Calculated properties

With r²SCAN, we obtain for strontium phosphide (SrP2) (P2_1/c) a bulk modulus B of 42 GPa.
With r²SCAN, we obtain for Ta5Nb5Mo2 (C2/m) a bulk modulus B of 200 GPa.
Calculations on MgHf3N4 (Pm-3m) with PBEsol yield a bulk modulus B of 259 GPa.
With r2SCAN+rVV10, we obtain for Zr3O3N2 (Cmcm) a bulk modulus B of 182 GPa.
Calculations on lithium scandium silicide (LiScSi2) (Pnma) with r²SCAN yield a bulk modulus B of 73 GPa.
With r²SCAN, we obtain for BaPb6Sn2 (P4/mmm) a bulk modulus B of 40 GPa.
With r2SCAN+rVV10, we obtain for In5SnSb3Te (C2221) a bulk modulus B of 43 GPa.
Calculations on Pt2In3 intermetallic (P-3m1) with r²SCAN yield a bulk modulus B of 128 GPa.
Calculations on ZnWN2 (P63/mmc) with r²SCAN yield a bulk modulus B of 289 GPa.
Calculations on Ga2Te2Se (Cc) with r2SCAN+rVV10 yield a bulk modulus B of 30 GPa. As measured, Ga2Te2Se (defect zincblende, aperiodic 2D vacancy structures, F-43m) has a bulk modulus of 38 GPa (powder, 300 K, high-pressure X-ray diffraction in diamond anvil cell).
Calculations on Co2Ga3 intermetallic (P-3m1) with r²SCAN yield a bulk modulus B of 141 GPa.
Calculations on In4Sb2S9 (P2_1/m) with r²SCAN yield a bulk modulus B of 24 GPa.